With r²SCAN, we obtain for HfMo3N4 [C2/m] (-3% uniaxial strain along [001]) a lattice constant a of 12.41 Å, a lattice constant b of 2.960 Å, a lattice constant c of 4.856 Å, a density of 10.53 g/cm³, a mean distance to the nearest neighbour of 2.166 Å and a shortest distance from Hf to its first shell of neighbours of 2.210 Å.
Calculations on MgAgAs-type LuNiSb with GGA-PBEsol yield a volume of 20 Å³ per atom. Experimentally, LuNiSb (F-43m) has a volume of 20.04 Å³/atom (diffraction).
With HSE, we obtain for AgSnSb [P3m1, #156] (-0.5% biaxial strain parallel to (0001)) a density of states within about 0.2 eV of the Fermi level of 0.357 states/eV per atom and a mean Fermi velocity of 9.446 10⁵ m/s.
Calculations on FePtNi<sub>14</sub> [Amm2, #38] with HSE yield a magnetic moment of 0.9 μB per atom.
Calculations on ordered Sn<sub>0.5</sub>Ge<sub>0.5</sub>S<sub>0.5</sub>Se<sub>0.5</sub> [Pmmn, #59] with PET-OMat-S (machine-learned potential) yield a lowest optical phonon at the zone centre (negative if imaginary) of -73.90 cm⁻¹.
With HSE, we obtain for Pb<sub>2</sub>ZrO<sub>4</sub> [I4/mmm, #139] (same cell size and shape as Ba<sub>2</sub>ZrO<sub>4</sub>) a calculated smallest direct gap of 2.787 eV.
Calculations on In<sub>3</sub>GaO [Pm-3m, #221] with r²SCAN yield a volume of 22 Å³ per atom.
With GGA-PBEsol, we obtain for cubic Pb<sub>2</sub>ScNbO<sub>6</sub> [Fm-3m, #225] a volume of 13 Å³ per atom.
With PBEsol+SOC, we obtain for Fe2PdPtTe8 [C2/m] a calculated band gap of 0.0 eV.
Calculations on NpSn<sub>3</sub> [P4/mmm, #123] with BEEF-vdW yield a volume of 26 Å³ per atom. As measured, NpSn3 (Pm-3m) has a volume of 24.77 Å³/atom (diffraction).
Calculations on Li<sub>6</sub>AsBi [P-6m2, #187] with r²SCAN yield an electron effective mass of 0.29 electron masses.
With GGA-PBEsol, we obtain for KNaCdSnS<sub>4</sub> [C2, #5] a volume of 24 Å³ per atom.
Calculations on Mn<sub>2</sub>Pt<sub>3</sub>Ni<sub>2</sub> [Cm, #8] with MACE-MPA-0 (machine-learned potential) yield a formation energy of -0.2 eV per atom.
With GGA-PBEsol, we obtain for TaMnPt<sub>2</sub> [I4/mmm, #139] a formation energy of -0.6 eV per atom.
With LDA, we obtain for RbLiHgTe<sub>2</sub> [I-4m2, #119] (same cell size and shape as CsLiHgTe<sub>2</sub>) a calculated band gap of 0.6 eV.
With r²SCAN+SOC, we obtain for BaRh<sub>3</sub>Sn<sub>2</sub> [P6/mmm, #191] (-3% equibiaxial strain in (11-20), other strain components zero) a density of states within about 0.2 eV of the Fermi level of 0.283 states/eV per atom, an energy relative to the unstrained cell of 38.99 meV/atom and a mean in-plane stress, positive in tension of -10.68 GPa.
Calculations on MgCd2ZnS4 [P-42m] with GGA-PBEsol yield an elastic constant C13 of 56.70 GPa, an elastic constant C33 of 78.99 GPa, an elastic constant C44 of 30.53 GPa, a Poisson's ratio (Hill average) of 0.354, a longitudinal speed of sound in a polycrystal of 4.782 km/s and a transverse speed of sound in a polycrystal of 2.270 km/s.
Calculations on Lu<sub>2</sub>SSe<sub>2</sub> [C2/m, #12] (C2/m ordered phase) with GGA-PBEsol (remark: doubtful: it relaxed to a cell whose proportions differ from the given one's by over 8%) yield a formation energy of -1.9 eV per atom.
With PET-OMat-S (machine-learned potential), we obtain for Sc<sub>3</sub>Co<sub>4</sub>Zn [R-3m, #166] an elastic constant C44 of 56.05 GPa, a Poisson's ratio (Hill average) of 0.296, a longitudinal speed of sound in a polycrystal of 5.612 km/s, a transverse speed of sound in a polycrystal of 3.023 km/s and an elastic Debye temperature of 414.9 K.
Calculations on RuPt [P4/mmm, #123] with HSE yield a calculated band gap of 0.0 eV.
Calculations on SrPbSn<sub>2</sub>O<sub>6</sub> [I-42m, #121] (-1.5% biaxial strain parallel to (100)) with r²SCANh yield an onset of strong absorption (10 per μm) of 5.028 eV, a reflectance at 589 nm of 12.71 %, a refractive index at 589 nm of 2.108, an extinction coefficient at 589 nm of 0.000, a refractive index at 193 nm of 2.602 and an extinction coefficient at 193 nm of 0.949.
With PET-OMAD-S (machine-learned potential), we obtain for ordered Cd<sub>0.6</sub>Hg<sub>0.4</sub>Se [Imm2, #44] a bulk modulus of 51 GPa.
With SCAN+rVV10, we obtain for CuIn<sub>8</sub> [I4/mmm, #139] (P = 2 GPa) a density of states within about 0.2 eV of the Fermi level of 0.372 states/eV per atom.
Calculations on Zr2FeAl3 [P63/mmc] with LDA+SOC (remark: not the ground state; doubtful) yield a largest spin moment on one atom of 0.026 μB.